Calculated properties

MgZn2Te3 (C2221), (110) surface, 11.8 Å film | HISS | calculated E$_g$: 3.13 eV
Al2ZrO5 (Cmcm) | B1WC | calculated E$_g$: 6.36 eV
gamma-H4NBr (P4/nmm) | DFT-PBEsol | calculated E$_g$: 4.29 eV
LaNiCu$_2$ (R3m), (11$\bar{2}$0) facet, 8.2 Å thick film | hybrid DFT (HSE06) | calculated E$_g$: 0.00 eV
CsLiMoO4 (P63) | DFT-PBEsol | calculated E$_g$: 4.57 eV [measured: CsLiMoO4 (F-43m): optical gap = 4.2 eV (single crystal, optical absorption edge)]
PdNi$_3$B$_2$ (Fmm2) | DFT-PBEsol | calculated E$_g$: 0.00 eV
Mg$_6$Pt$_2$Ag (P$\bar{3}$m1), (10$\bar{1}$1) facet, 3.6 Å thick film | DFT-PBEsol | calculated E$_g$: 0.00 eV
In$_2$TeS (Ima2) | HISS | calculated E$_g$: 0.47 eV